DFT results

- Sb6S4Te5 (C2/m, no. 12), 2D slab, 1 ML: r²SCAN+D3(BJ) ΔE_f -0.11 eV per atom
- In2AsSb (P4/nmm, no. 129): SevenNet-0 (machine-learned potential) ΔE_f -0.01 eV per atom
- CaLa (P4/nmm, no. 129): DFT-PBEsol ΔE_f 0.03 eV per atom
- AgCuAl2Se4 (Amm2, no. 38): PBEsol+D3(BJ) ΔE_f -0.44 eV per atom
- Pt2AuAg8 (C2/m, no. 12): WC (remark: doubtful: it includes the strain energy of another functional's geometry) ΔE_f 0.00 eV per atom
- Au4In3Sb (Pmm2, no. 25): DFT-PBEsol ΔE_f -0.18 eV per atom
- La3RhIn4 (Im-3m, no. 229): DFT-HSE06 (remark: doubtful: it includes the strain energy of another functional's geometry) ΔE_f -0.29 eV per atom
- Pd3InSn2 (Cmcm, no. 63): DFT-r2SCAN ΔE_f -0.50 eV per atom
- BaGa2Ge2 (Cmcm, no. 63): r²SCAN+D3(BJ)+SOC (remark: doubtful: it includes the strain energy of another functional's geometry) ΔE_f -0.48 eV per atom
- MnCo2Ge (P4/mmm, no. 123): PET-OMat-S (machine-learned potential) ΔE_f -0.21 eV per atom; vs experimental value: MnCo2Ge (Fm-3m): formation enthalpy -126.4 kJ/mol (powder, 298 K, high-temperature direct synthesis calorimetry)
- NaRuO3 (C2/m, no. 12): N12 ΔE_f -1.10 eV per atom
- antifluorite Ca2Sn: DFT-HSE06 (remark: doubtful: it includes the strain energy of another functional's geometry) ΔE_f -0.68 eV per atom
- Pt6TeSe5 (R32, no. 155): DFT-r2SCAN ΔE_f -0.08 eV per atom
- HfZr2S3Se3 (Cm, no. 8), 2D slab, 1 ML: rev-vdW-DF2 ΔE_f -1.46 eV per atom
- Nb2VC2 (C2/m, no. 12): optB88-vdW (remark: doubtful: it includes the strain energy of another functional's geometry) ΔE_f -0.58 eV per atom
- mullite-type Bi2Fe4O9: r²SCAN+rVV10 (remark: not the ground state; doubtful: it includes the strain energy of another functional's geometry) ΔE_f -1.51 eV per atom